Simulation summary

| compound | symmetry | case | lab value | theory | remark | result |
|---|---|---|---|---|---|---|
| Al3P2As | P3m1 | +1.5% uniaxial strain along [0001], other dimensions held | - | LDA | - | frequency of the lowest Γ-point optical mode (negative values denote imaginary frequencies) 80.02 cm-1 |
| TiS3 (titanium trisulfide) | P2_1/m | -1.5% (001) biaxial strain | unstrained TiS3 (P21/m): volume = 18.12 Å³/atom (293 K, diffraction) | PET-MAD-S 1.6+D3(BJ) (machine-learned potential) | - | average volume per atom 18.0 A^3/atom |
| AsCoNaO4 | R-3 | - | - | PBE+U | - | largest atomic spin magnetic moment 2.730 μB |
| MgHgSe2 | R3m | -0.8% biaxial strain in the (0001) plane | - | vdW-DF-C09 | - | average volume per atom 27.7 A^3/atom |
| ordered Sr0.5Ca0.5F2 | P4/mmm | - | - | LDA | - | average volume per atom 13.8 A^3/atom |
| Nb2Se3Te | P3m1 | - | - | PW91 | doubtful | N(E) within ~0.4 eV of EF 0.770 states/eV per atom |
| ordered Hf0.25Zr0.75C | Pm-3m | - | - | PBE | - | N(E) within ~0.2 eV of EF 0.142 states/eV per atom |
| ordered Hf0.5Zr0.5WSi2 | Pm | - | - | PET-OMat-S (machine-learned potential) | - | shear modulus (VRH average) 89.50 GPa; E_Hill 229.8 GPa; ν_VRH 0.284; longitudinal wave velocity of the polycrystalline aggregate 5.483 km s⁻¹; aggregate shear-wave velocity VS 3.012 km s⁻¹; Debye temperature from elastic wave velocities 398.6 K |
| Ta2Si4C5 | R-3m | - | - | rVV10 | - | average volume per atom 11.6 A^3/atom |
| ordered Mg0.5Hg0.5O | P3m1 | - | - | PBEsol | - | crystallographic density Dx 7.462 g cm⁻³; average distance from each atom to its closest neighbor 2.026 Å; a 3.367 Å; c 5.823 Å; mean bond length between the O site and its 4 nearest neighbours 2.119 Å |
| Co3GeHf3Si2 | P-62m | - | - | SevenNet-0 (machine-learned potential) | - | compression modulus 167 GPa |
| MgCu2 | P6/mmm | - | - | r²SCAN | doubtful | N(E) within ~0.2 eV of EF 0.375 states/eV per atom; average Fermi velocity 9.072 10⁵ m/s |
| Ni2Si3 | P-3m1 | - | - | PBE | - | average volume per atom 12.9 A^3/atom |
| indium aluminum oxide InAlO3 | R3c | in the InGaO3 lattice | - | r²SCAN | without LO-TO splitting | highest-frequency Γ mode without LO–TO splitting 628 cm-1 |
| Ru3RhCo2Al6 intermetallic | Cmmm | +1.6% biaxial (001) strain at constant perpendicular cell length | - | PBEsol | - | N(E) within ~0.4 eV of EF 0.666 states/eV per atom; strain energy 9.331 meV atom⁻¹; average in-plane stress (tensile positive) 7.201 GPa |
| copper indium aluminum oxide Cu3In2AlO6 | C2/m | - | - | PBE | - | conduction-band effective mass 0.49 m₀ |